In the lab, SrCu2O2 (I41/amd) shows a band gap of 3.3 eV. We ran HSE06+D3 on SrCu₂O₂ (I4₁/amd) and found that its calculated direct band gap is 3.01 eV.
We ran r2SCAN0 on brownmillerite Ca₂Fe₂O₅ and found that its elastic stiffness coefficient c33 is 247 GPa, its elastic stiffness coefficient c44 is 76.9 GPa and its elastic stiffness coefficient c66 is 72.8 GPa.